- orthorhombic PtSi (Pnma): PBE E_form -0.64 eV atom⁻¹ [measured: formation enthalpy = -120 kJ/mol (298.15 K)]
- In₃PAs₂ (Imm2), (010) face, 19.2 Å film: optB88-vdW ionisation energy 5.09 eV
- lithium molybdenum chromium oxide Li₄MoCrO₈ (Amm2), lithium-site zinc (Zn(Li)) (site 1 of 3), 1 in 8: PBEsol theoretical largest Eg near the Fermi energy 2.433 eV, theoretical energy gap between occupied and unoccupied states 0.000 eV
- α-quartz germanium dioxide, (0001) face, 15.2 Å film: HSE06@PBE theoretical band gap 5.37 eV [measured: bulk GeO2 (hexagonal, quartz type, P3121): band gap = 6.6 eV]
- NbWSe₂Te₂ (P6̄m2): PBE+D3(BJ) (remark: doubtful) N(E) within ~0.4 eV of EF 0.488 states/eV per atom
- InGaN2 (Cm), (010) surface, 5.0 Å film: vdW-DF2 (remark: doubtful: it includes the strain energy of another functional's geometry) γ_surf 1.40 J/m2
- InAlSbAs (P3m1): r²SCAN length of lattice vector a 4.316 Å, unit-cell parameter c 21.47 Å
- hexagonal WSi2 (P6222), (0001) surface, 6.6 Å film: PET-MAD-S 1.6+D3(BJ) (machine-learned potential) γ_surf 2.44 J/m2
- Lu₂Si₃N₄O₃ (P4̄2₁m), (100) face, 11.4 Å film: PBEsol theoretical band gap 1.41 eV
- alpha-Sr2VO4 (I4/mmm), Bi substituting for V, 1 in 5: r²SCAN N(E) within ~0.4 eV of EF 0.202 states/eV per atom, degree of spin polarisation around EF 87.51 %, net μ_spin per cell 3 μB, largest local spin magnetic moment μ_spin 0.585 μB
- yttrium scandium nitride YScN₂ (P3m1): PBE length of lattice vector a 3.337 Å, unit-cell parameter c 16.33 Å
- Ge₂N₂O (Cmc2₁), (110) face, 19.7 Å film: vdW-DF-cx EA 4.50 eV
- hcp palladium (P6₃/mmc), (101̄0) face, 19.2 Å film: EAM (force field) γ_surf 1.61 J/m2 [measured: Pd (fcc, Fm-3m): mean surface energy = 2.1 J/m²]
- K-Na-In-Al compound KNa₃In₂Al₂ (P4̄m2), indium-site thallium (Tl(In)) (site 2 of 2), 1 in 8: PBE+D3 N(E) within ~0.4 eV of EF 0.226 states/eV per atom
- ferroelectric lithium tantalate, (112̄0) face, 7.7 Å film: LDA theoretical lowest direct bandgap 2.958 eV [measured: bulk LiTaO3 (R3c): smallest direct gap = 4.9 eV (298 K)]
- BaSrTiSnO₆ (F4̄3m): r²SCAN (remark: doubtful: the cell and its end members may not have kept one structure) mixing enthalpy with respect to Fm3̄m Ba₂TiSnO₆ and Fm3̄m Sr₂TiSnO₆ 5.776 meV per atom
- IrCoGeSi (P2₁), (100) face, 13.8 Å film: r²SCAN avg. NN distance rNN 2.312 Å, film thickness t from the outermost nuclear positions 12.98 Å, minimum interatomic distance 2.239 Å
- In₂SeS (Pmn2₁): PET-OMat-S+D3(BJ) (machine-learned potential) (remark: doubtful: it relaxed to a cell whose proportions differ from the given one's by over 8%) E_form -0.55 eV atom⁻¹
- titanium vanadium silicide TiVSi₂ (Cmmm), (010) face, 6.3 Å film: PET-OMat-S (machine-learned potential) γ_surf 1.08 J/m2
- NbSiC₂ (P6₃mc), carbon-site nitrogen (N(C)) (next to 3 Nb and 1 Si), 1 in 16: LDA substitution energy -2.47 eV
- ScIr3, (111) film, about 9 Å thick: rev-vdW-DF2 theoretical band gap 0.00 eV
- Ga4Sb3As (P-43m): CHGNet 0.3.0 (machine-learned potential) VRH shear modulus G 6.65 GPa, E_Hill 18.76 GPa, mixing enthalpy with respect to F4̄3m GaAs and F4̄3m GaSb -5.450 meV per atom, Poisson's ratio νH in the Hill approximation 0.410, empirical Vickers hardness estimate 1.004 GPa, vL (polycrystal) 2.879 km s⁻¹
- B₂S₂Te (I4₁md), boron-site germanium (Ge(B)), 1 in 12: PBE+D3(BJ) (remark: doubtful: it includes the strain energy of another functional's geometry) substitution energy 1.50 eV
- Mn-Ni-Ag compound Mn₂NiAg (P4/mmm): PBE cell volume per atom 14.5 Å^3/atom
- CuTiO2 (R-3m), (11-20) surface, 4.4 Å film: PBEsol N(E) within ~0.2 eV of EF 0.351 states/eV per atom
- zinc-blende gallium phosphide (F4̄3m), (110) face, 21.1 Å film: LDA (remark: doubtful: it includes the strain energy of another functional's geometry) γ_surf 1.01 J/m2 [measured: surface energy = 0.94 J/m² ((110) face, fracture energy, fracture experiments)]
- Zn2SiO4 (I-42d), Ga substituting for Si, 1 in 4: PBEsol length of lattice vector a 7.049 Å, unit-cell parameter c 6.550 Å, mean dopant-site bond length (CN = 4) 1.839 Å, volume change per atom 2.189 %
- potassium tin chloride KSn₂Cl₅ (I4/mcm): PET-OMAD-S (machine-learned potential) E_form -1.31 eV atom⁻¹
- tantalum tungsten oxide TaWO₄ (Cmmm), neutral oxygen monovacancy (V(O)) (next to 1 Ta and 2 W), 24-atom cell: r²SCAN average nearest-neighbor outward relaxation at the defect site -0.145 Å, max. displacement of host atoms 0.231 Å
- FeNiSn2 (P6/mmm): MACE-MPA-0 (machine-learned potential) incompressibility 105 GPa
- Ca-Bi-Pb compound CaBi₂Pb (P4/mmm), lead-site silver (Ag(Pb)), 12.5% Ag: LDA N(E) within ~0.4 eV of EF 0.457 states/eV per atom
- Ni-Al compound Ni₃Al₄ (C2/m): PBEsol length of lattice vector a 11.24 Å, unit cell dimension b 3.843 Å, unit-cell parameter c 4.769 Å, mass per unit volume 4.809 g/cc, avg. NN distance rNN 2.394 Å, conventional unit cell angle β 107.9 deg